DFT results

| Crystal | Symmetry | Case | Theory | Theoretical E$_{g}$ [eV] | experiment |
|---|---|---|---|---|---|
| RuIrCo4 | Amm2 | (010) surface, 5.2 Å film | hybrid DFT (HSE06) | 0.00 | - |
| Hf2Ge | I4/mcm | (101) surface, 10.2 Å film | DFT-LDA | 0.00 | bulk Hf2Ge (I4/mcm): band gap = 0 eV (metallic, no gap) |
| BaCaSn(010) | Pnma | slab thickness = 7.9 Å | hybrid DFT (HSE06) | 0.34 | - |
| BaMnFeP$_{2}$ | I$\bar{4}$m2 | - | DFT (PBEsol) | 0.00 | - |
| WRuO$_{4}$ | Cmmm | - | r2SCAN+rVV10 | 0.00 | - |
| ordered W$_{0.5}$Mo$_{0.5}$S$_{0.5}$Se$_{1.5}$ | P2/m | 2D sheet, 2-layer | r2SCAN+D3(BJ) | 1.36 | - |
| LaCoSb$_{2}$(101) | P4/nmm | slab thickness = 4.0 Å | hybrid DFT (HSE06) | 0.00 | - |
| MnPd$_{2}$Ga | - | slab cut parallel to the (100) plane, ~8 Å thick ({110} of the parent tetragonal lattice), outermost Ga replaced by Cd | hybrid DFT (HSE06) | 0.00 | - |